Computed values

When Ba2AgAuO4 (space group C2/m) is calculated with DFT (PBEsol), the calculated electronic band gap is 0.60 eV.
When AgGaI4 (space group I-4) is calculated with MACE-MPA-0 (machine-learned potential), the ΔEf is -0.62 eV per atom.
We ran PET-MAD-S 1.6 (machine-learned potential) on Zr3Al (space group Pmmn) and found that its mean atomic volume is 21.3 Å3/atom. In the lab, Zr3Al (Pm-3m) shows a volume of 21.18 Å³/atom (diffraction).
We ran r2SCAN+SOC on Sr4ZrPb3O12 (space group P-1) and found that its mean atomic volume is 14.5 Å3/atom.